At the HSE06@PBE level, monoclinic MoSeTe in Pm (-0.8% isotropic strain within the (001) plane) shows a calculated lowest direct band-gap energy E$_{dir}$ of 1.268 eV. According to DFT (LDA), monoclinic V$_2$CoS$_2$Se$_2$ in Cm has a formation enthalpy of -0.9 eV atom⁻¹. At the DFT-r2SCAN level, rhombohedral Ba$_4$PdO$_6$ (barium palladium oxide) in R$\bar{3}$c (+0.8% isotropic strain within the (10$\bar{1}$0) plane) (remark: doubtful) shows an electron effective mass of 2.37 m0. At the PET-OMAD-S (machine-learned potential) level, orthorhombic Ga$_2$AlAs$_3$ (gallium aluminum arsenide) in Imm2 (ε_[010] = +2%, uniaxial) (remark: without LO-TO splitting) shows a highest optical phonon frequency at Γ of 341 1/cm. At the rev-vdW-DF2 level, monoclinic ordered GeS$_{0.25}$Se$_{0.75}$ in Pm (-2% isotropic strain within the (001) plane) shows a longest Ge–X distance (X = first-shell neighbor) of 2.605 angstrom and an out-of-plane strain ε$_⊥$ for the (001) orientation of 0.667 %. At the DFT-PBEsol level, cubic antiperovskite lithium oxide bromide shows an average volume per atom of 12 Å3/atom. As measured, Li3OBr (Pm-3m) has a volume of 13.35 Å³/atom (diffraction). According to DFT-PBE, a 2D sheet of WSnS$_4$ (tungsten tin sulfide) has a calculated bandgap of 0.0 eV. According to HSE06@PBE, molybdomenite (lead(II) selenite) has a calculated bandgap of 3.9 eV. When it is measured, the band gap is 3.17 eV. At the DFT-r2SCAN level, monoclinic Hf$_2$CoPtSi$_4$ (hafnium cobalt platinum silicide) in Pm (+4.5% isotropic strain within the (001) plane) shows a calculated bandgap of 0.0 eV. At the DFT-PBE level, T′-neodymium copper oxide in I4/mmm ((001) biaxial strain, ε$_∥$ = -3%, ε$_⊥$ = 0) shows a magnetic moment per atom of 0.8 Bohr magnetons per atom. At the HSE06@PBE level, monoclinic ordered NaSbTe$_{0.5}$Se$_{1.5}$ in Pm ((001) biaxial strain, ε$_∥$ = -3%, ε$_⊥$ = 0) shows a calculated bandgap of 1.2 eV. According to DFT-PBE, monoclinic zinc germanium dinitride in P2$_1$/c has an a-axis length of 5.555 angstrom, a unit-cell edge length b of 6.453 angstrom, a c-axis length of 5.529 angstrom, a density ρ of 5.566 g cm⁻³, a mean nearest-neighbour distance of 1.910 angstrom and a β (conventional cell) of 91.29 degrees. At the DFT-r2SCAN level, monoclinic ordered Ga$_{0.25}$Al$_{0.75}$As in Cm (applied [001]–[010] shear of +4.5%) shows a hole eff. mass (directional harmonic avg.) of 0.271 m0, a ΔE vs. the undeformed cell of 6.560 meV per atom and a shear stress of 2.038 GPa. According to SevenNet-l3i5 (machine-learned potential), tetragonal Ba$_5$OSe$_4$ in I4/mmm has an average volume per atom of 35 Å3/atom. At the DFT-PBEsol level, tetragonal Pb$_2$RuTaO$_6$ (lead ruthenium tantalum oxide) in P4/mmm (ε_[001] = -1%, uniaxial) shows a mean strain normal to the load axis of 0.210 %. According to DFT (LDA), Zr3HfO8 in P4/mmm has an electron effective mass of 0.76 m0. At the HSE06@PBE level, monoclinic magnesium metasilicate in Cm shows a calculated lowest direct band-gap energy E$_{dir}$ of 3.611 eV. When MgSiO3 (enstatite, Pbca) is measured, the band gap is 8.8 eV (300 K, normal-incidence specular reflectance). According to DFT (LDA), rhombohedral Ga$_2$Se$_2$Te in R$\bar{3}$m has a formation enthalpy of -0.4 eV atom⁻¹. According to DFT-PBEsol, ZrW2TiSi4 in Pm has a shortest Zr nearest-neighbour distance of 2.562 angstrom and a longest Zr–X distance (X = first-shell neighbor) of 2.740 angstrom. According to PBE+D3(BJ), monoclinic ordered Ga$_{0.75}$Al$_{0.25}$Sb in Cm (ordering with Cm symmetry, 46% of pairs unlike) has a formation enthalpy of -0.1 eV atom⁻¹. At the DFT-r2SCAN level, HfZrNbN3 in I4mm (-2% biaxial strain in the (110) plane) shows an out-of-plane strain ε$_⊥$ for the (110) orientation of 0.855 %. At the SCAN level, Pt2Mo-type VNi2 in Immm (+1% uniaxial strain along [100]) shows an average DOS within approximately ±0.2 eV of the Fermi level of 0.834 states/eV per atom and a Fermi-surface average of v$_F$ of 3.497 10⁵ m/s. According to DFT-r2SCAN, MgSi2 in R-3m (-0.8% uniaxial strain along [0001]) has an average DOS within approximately ±0.2 eV of the Fermi level of 0.240 states/eV per atom and a Fermi-surface average of v$_F$ of 7.752 10⁵ m/s. At the r²SCAN+D3(BJ) level, monoclinic ruthenium tetraoxide in C2/c (ε_[001] = -0.8%, uniaxial) shows an average volume per atom of 14 Å3/atom. According to PET-OMat-S (machine-learned potential), tetragonal ordered Nb$_{0.8}$Ta$_{0.2}$N in I4/mmm has a wavenumber of the lowest-lying optical phonon at the Brillouin zone centre (negative if imaginary) of 34.95 1/cm. At the PBEsol+SOC level, B2 rubidium chloride ((110) biaxial strain, ε$_∥$ = +1%, ε$_⊥$ = 0) (remark: doubtful) shows a hole eff. mass (directional harmonic avg.) of 1.433 m0. At the DFT-HSE06 level, cubic CsRbHfCl$_6$ (cesium rubidium hafnium chloride) in F$\bar{4}$3m shows a calculated lowest direct band-gap energy E$_{dir}$ of 5.572 eV. At the DFT-PBEsol level, monoclinic ScCu$_2$InO$_4$ (scandium copper indium oxide) in C2/m (-3% isotropic strain within the (010) plane) shows a ΔE vs. the undeformed cell of 23.68 meV per atom and a mean in-plane normal stress in the tension-positive convention of -9.402 GPa. According to DFT-PBE, rhombohedral Sc$_5$Al$_2$N$_7$ (scandium aluminum nitride) in R$\bar{3}$m (ε_[0001] = +2%, uniaxial) has an average volume per atom of 11 Å3/atom. At the PBE+D3(BJ) level, hexagonal MoSSe in P6$_3$mc ((0001) biaxial strain, ε$_∥$ = +2.4%, ε$_⊥$ = 0) shows a ΔE vs. the undeformed cell of 15.31 meV per atom and a mean in-plane normal stress in the tension-positive convention of 5.558 GPa. According to DFT (LDA), rhombohedral Zr$_6$CN$_3$ in R3 (ε_[0001] = +2.25%, uniaxial) has a calculated bandgap of 0.0 eV. At the GFN1-xTB (tight binding) level, zinc-blende Sn$_{0.5}$Ge$_{0.5}$ shows an average volume per atom of 28 Å3/atom.